{"compound": "AgIn3As2Se2", "space_group": "P-4m2", "system": "neutral arsenic vacancy defect (v_As), 32-atom supercell", "method": "hybrid DFT (HSE06)", "theoretical widest gap near the Fermi level [eV]": 0.486, "theoretical gap between filled and empty levels [eV]": 0.000}
{"compound": "BaAu2O2", "space_group": "I41/amd", "system": "neutral oxygen interstitial (O_i), 30-atom supercell", "method": "hybrid DFT (HSE06)", "theoretical widest gap near the Fermi level [eV]": 1.332, "theoretical gap between filled and empty levels [eV]": 1.332}
{"compound": "LaNbO4", "space_group": "I41/a", "system": "Al substituting for Nb, 1 in 8", "method": "hybrid DFT (HSE06)", "remark": "doubtful: the run may have ended in a false, metastable or unconverged electronic or spin state", "theoretical widest gap near the Fermi level [eV]": 4.066, "theoretical gap between filled and empty levels [eV]": 0.000, "observed": "undoped LaNbO4 (monoclinic fergusonite, C2/c): band gap = 4.35 eV (powder, UV-vis diffuse reflectance)"}
{"compound": "Cd2Si2PAs3", "space_group": "C2", "system": "Se substituting for P, 1 in 4", "method": "hybrid DFT (HSE06)", "theoretical widest gap near the Fermi level [eV]": 1.278, "theoretical gap between filled and empty levels [eV]": 0.000}
{"compound": "Mg2CdZn5O8", "space_group": "R3m", "system": "neutral cadmium interstitial (Cd_i), 48-atom supercell", "method": "hybrid DFT (HSE06)", "theoretical widest gap near the Fermi level [eV]": 1.657, "theoretical gap between filled and empty levels [eV]": 1.657}
{"compound": "LaAlGeO5", "space_group": "C2/c", "system": "neutral lanthanum vacancy defect (v_La), 32-atom supercell", "method": "PBEsol+SOC", "theoretical widest gap near the Fermi level [eV]": 3.559, "theoretical gap between filled and empty levels [eV]": 0.252}
{"compound": "Cs2AgVS4", "space_group": "Fddd", "system": "tin-for-vanadium substitution (Sn_V), dopant: Sn, 16.7%", "method": "hybrid DFT (HSE06)", "remark": "doubtful: the k-mesh, or the interpolation on it, may be too coarse", "theoretical widest gap near the Fermi level [eV]": 2.202}
{"compound": "Al2PBi", "space_group": "I-42d", "method": "hybrid DFT (HSE06)", "theoretical widest gap near the Fermi level [eV]": 1.462, "theoretical gap between filled and empty levels [eV]": 1.462}
{"compound": "SnPSe3", "space_group": "P21/c", "system": "gallium-for-tin substitution (Ga_Sn), 1/8 substitution", "method": "DFT (LDA)", "theoretical widest gap near the Fermi level [eV]": 0.747, "theoretical gap between filled and empty levels [eV]": 0.000, "observed": "undoped SnPSe3 (P21/c): band gap = 1.73 eV (single crystal)"}
{"compound": "In2Ga5PAs6", "space_group": "R3m", "method": "hybrid DFT (HSE06)", "theoretical widest gap near the Fermi level [eV]": 0.706, "theoretical gap between filled and empty levels [eV]": 0.706}
{"compound": "MgAu2F8", "space_group": "C2/m", "system": "sulfur-for-fluorine substitution (S_F) (site 1 of 3), 1/24 substitution", "method": "DD-r2SCANH", "theoretical widest gap near the Fermi level [eV]": 4.348, "theoretical gap between filled and empty levels [eV]": 4.348, "net spin moment of the cell [μB]": 1, "largest spin moment on one atom [μB]": 0.635}
{"compound": "RbGeFBr2", "space_group": "P21/m", "system": "gallium-for-germanium substitution (Ga_Ge), 1/6 substitution", "method": "r2SCAN+D3(BJ)-ATM", "remark": "doubtful", "theoretical widest gap near the Fermi level [eV]": 1.575}
{"compound": "Cu2Al2S3Te", "space_group": "C2", "system": "arsenic-for-tellurium substitution (As_Te), 1/4 substitution", "method": "DFT-PBEsol", "theoretical widest gap near the Fermi level [eV]": 1.175, "theoretical gap between filled and empty levels [eV]": 0.000}
{"compound": "Ca2HgBr6", "space_group": "C2/m", "system": "neutral bromine vacancy defect (v_Br) (next to 2 Ca and 1 Hg), 27-atom supercell", "method": "HSE06+D3(BJ)", "remark": "doubtful", "theoretical widest gap near the Fermi level [eV]": 1.058, "theoretical gap between filled and empty levels [eV]": 0.587, "net spin moment of the cell [μB]": 1, "largest spin moment on one atom [μB]": 0.381}
{"compound": "NaMoTl2F6", "space_group": "Fm-3m", "system": "indium-for-thallium substitution (In_Tl), 1/6 substitution", "method": "DD-r2SCANH", "theoretical widest gap near the Fermi level [eV]": 4.659, "theoretical gap between filled and empty levels [eV]": 4.659, "net spin moment of the cell [μB]": 9, "largest spin moment on one atom [μB]": 2.020}
{"compound": "Zn7S4Te3", "space_group": "R3m", "system": "selenium-for-tellurium substitution (Se_Te) (site 1 of 3), 1/9 substitution", "method": "hybrid DFT (HSE06)", "theoretical widest gap near the Fermi level [eV]": 1.184, "theoretical gap between filled and empty levels [eV]": 1.184}